MgGeNP in P3m1 / DFT-r2SCAN / calculated band gap 1.67 eV
ScInAl2O6 in Cm / DFT-PBEsol / average nearest-neighbor distance around In (CN = 6) 2.168 Å / average nearest-neighbor distance around Sc (CN = 6) 2.123 Å
(100) GeO4Zr surface in C2/m, 16.9 Å film / DFT-PBEsol / EA 3.36 eV
ordered Si0.5Ge0.5 in Cm, bismuth dopant on a germanium site (Bi(Ge)) (next to 1 Ge and 3 Si), under -1% of biaxial strain in the (10-10) plane ({211} on the underlying cubic axes), 1 in 27 / PET-OMAD-S (machine-learned potential) / substitution energy 1.45 eV
IInTe in P21/c, 2D sheet, 2 layers / PBE+D3(BJ) / calculated band gap 1.16 eV
(110) cubic CdTe surface, 11.7 Å film / DFT (LDA) / calculated band gap 1.36 eV; vs expt.: bulk CdTe (F-43m): band gap = 1.56 eV (0 K)
NiPt intermetallic in C2/m, (100) slab, 17.4 Å film / DFT-PBEsol / total magnetic moment per atom 0.56 μB per atom
CsCl-type TmZn / MACE-MPA-0 (machine-learned potential) / average volume per atom 21.7 Å3/atom; vs expt.: volume = 21.70 Å³/atom (diffraction)